Compound & Space group & System & Method & Remark & Volume [Å³/atom] & expt. \\
\hline
C8H2F4O4 & C2/m & at 4.5 GPa & HSE06+D3 & - & 9.8 & - \\
Ti2Co3NiSiGe3 & P1 & - & HSE & - & 13.3 & - \\
Sn3Pb2Si3 & P3m1 & at 4 gigapascals & AM05 & - & 28.1 & - \\
Sr2CoO2Cl2 & I4/mmm & - & r2SCAN+rVV10 & - & 17.5 & - \\
Zr4SnC2Se & P-6m2 & - & MACE-MPA-0 (machine-learned potential) & - & 17.3 & - \\
V2Cu & Fmmm & under biaxial strain of +2.4% in the (001) plane & r²SCAN & - & 13.0 & - \\
α-niobium dioxide & I41/a & under biaxial strain of -1% in the (001) plane & HSE & - & 11.5 & unstrained NbO2 (I41/a): volume 11.72 Å³/atom (diffraction) \\
Fe9Al2Pt & P-3m1 & - & GGA-PBEsol & - & 11.8 & - \\
RaCrS2 & P4/nmm & under biaxial strain of +4.5% in the (001) plane & r²SCAN & - & 27.4 & - \\
CuAl6 & C2/m & at 10 gigapascals & PET-OMat-S (machine-learned potential) & - & 14.2 & - \\
C15 NbCr2 & - & at 3 gigapascals & r²SCAN & - & 13.5 & NbCr2 (Fd-3m) at ambient pressure: volume 14.13 Å³/atom (diffraction) \\
Sr5Mn5O13 & P4/m & - & GGA-PBEsol & not the ground state & 12.1 & volume 12.29 Å³/atom (293 K, diffraction) \\
LiCuS & Cmcm & - & PET-MAD-S 1.6 (machine-learned potential) & - & 14.7 & - \\
Sc5Co & C2/m & -0.5% biaxial strain in the (001) plane & PET-OMat-S (machine-learned potential) & - & 21.5 & - \\
EuLiTeF & P4/nmm & - & r²SCAN & - & 21.7 & - \\
VWB4 & Pmmm & +1% uniaxial strain along [100] & GGA-PBEsol & - & 8.2 & - \\
Ca2CoPt3 & C2/m & - & HISS & - & 18.3 & - \\
P & Fmmm & at 3 GPa & HSE06+D3(BJ) & - & 13.3 & P (Cmce) at ambient pressure: volume 19.03 Å³/atom (293 K, diffraction) \\
CuAl8 & I4/mmm & - & HSE & - & 15.7 & - \\
Cs2BaGe2Te4 & C2/m & - & r²SCAN & - & 40.5 & - \\
Ti2NbNi3Cu3Al3 & Imm2 & at 5 GPa & GGA-PBEsol & - & 12.6 & - \\
C2Si3 & Imma & - & GFN1-xTB (tight binding) & - & 13.5 & - \\
LiHg2AlSe4 & I-4 & - & WC & - & 25.9 & - \\
K2CuAgHf2O6 & Amm2 & - & SevenNet-0 (machine-learned potential) & - & 16.8 & - \\